{"formula": "calcite-type iron borate", "sg": "R-3c", "xc": "PBEsol", "calculated widest gap near the Fermi level [eV]": 0.619, "calculated gap between filled and empty levels [eV]": 0.619}
{"formula": "InGaZnO4", "sg": "R3m", "case": "F substituting for O (next to 3 In and 1 Zn), 1 in 16", "xc": "PBE+D4", "calculated widest gap near the Fermi level [eV]": 0.809, "calculated gap between filled and empty levels [eV]": 0.000, "measured": "undoped InGaZnO4 (R-3m): band gap = 3.5 eV (single crystal)"}
{"formula": "Al2PAs", "sg": "R3m", "case": "neutral arsenic antisite on the phosphorus site (As(P)), 52-atom supercell under +1.2% (0001) biaxial strain ({111} of the parent cubic lattice)", "xc": "PBEsol0", "calculated widest gap near the Fermi level [eV]": 2.934}
{"formula": "tetragonal perovskite lead titanate", "case": "biaxially strained by +2% in the (001) plane", "xc": "r2SCAN", "calculated widest gap near the Fermi level [eV]": 2.083, "calculated gap between filled and empty levels [eV]": 2.083}
{"formula": "GeSiC2", "sg": "P-6m2", "xc": "LDA", "calculated widest gap near the Fermi level [eV]": 1.372, "calculated gap between filled and empty levels [eV]": 1.372}
{"formula": "half-Heusler SnPdHf", "xc": "HSE06@PBE", "calculated widest gap near the Fermi level [eV]": 0.472, "calculated gap between filled and empty levels [eV]": 0.472}
{"formula": "TaPb2ScO6", "sg": "Amm2", "case": "neutral vacant lead site (Vac(Pb)), 30-atom host supercell", "xc": "PBEsol", "calculated widest gap near the Fermi level [eV]": 1.803, "calculated gap between filled and empty levels [eV]": 0.684}
{"formula": "Al3InN4", "sg": "Pm-3m", "xc": "LDA", "calculated widest gap near the Fermi level [eV]": 1.711, "calculated gap between filled and empty levels [eV]": 1.711}
{"formula": "chromium(III) oxychloride", "sg": "Pmmn", "case": "neutral oxygen self-interstitial (O(i)), 24-atom host supercell", "xc": "HSE06", "calculated widest gap near the Fermi level [eV]": 3.389, "calculated gap between filled and empty levels [eV]": 3.389, "net spin moment of the cell [μB]": 24, "largest spin moment on one atom [μB]": 2.914, "measured": "undoped CrOCl (Pmmn): band gap = 2.8 eV"}
{"formula": "Li16Nb2N8O", "sg": "R-3", "case": "S substituting for N (site 1 of 2), 1 in 8", "xc": "HSE06@PBE", "calculated widest gap near the Fermi level [eV]": 3.114, "calculated gap between filled and empty levels [eV]": 0.822, "net spin moment of the cell [μB]": 1, "largest spin moment on one atom [μB]": 0.261}
{"formula": "GaAl2InO6", "sg": "R3", "xc": "r2SCAN+D4", "calculated widest gap near the Fermi level [eV]": 3.870, "calculated gap between filled and empty levels [eV]": 3.870}
{"formula": "InScYN3", "sg": "P3m1", "xc": "MS2", "calculated widest gap near the Fermi level [eV]": 1.415, "calculated gap between filled and empty levels [eV]": 1.415}
{"formula": "MgZn2O3", "sg": "Cm", "xc": "LDA", "calculated widest gap near the Fermi level [eV]": 1.547, "calculated gap between filled and empty levels [eV]": 1.547, "measured": "MgZn2O3 (alloy, P63mc): band gap = 3.99 eV (film, optical transmission)"}
{"formula": "MoWS2Se2", "sg": "Pm", "xc": "rVV10", "calculated widest gap near the Fermi level [eV]": 0.756, "calculated gap between filled and empty levels [eV]": 0.756, "measured": "MoWS2Se2 (alloy, P63/mmc): optical gap = 1.74 eV (nanostructure, UV-Vis absorbance)"}
{"formula": "lanthanum oxyselenide", "sg": "P-3m1", "case": "europium replacing lanthanum (Eu(La)), substitution level 1/12", "xc": "HSE06+D3(BJ)-ATM", "calculated widest gap near the Fermi level [eV]": 2.036, "calculated gap between filled and empty levels [eV]": 1.258, "net spin moment of the cell [μB]": 6, "largest spin moment on one atom [μB]": 5.927}
{"formula": "wurtzite gallium phosphide", "sg": "P6_3mc", "xc": "PBE+D3", "calculated widest gap near the Fermi level [eV]": 1.482, "calculated gap between filled and empty levels [eV]": 1.482, "measured": "GaP (P63mc): band gap = 2.19 eV (nanostructure, film, 10 K, photoluminescence excitation)"}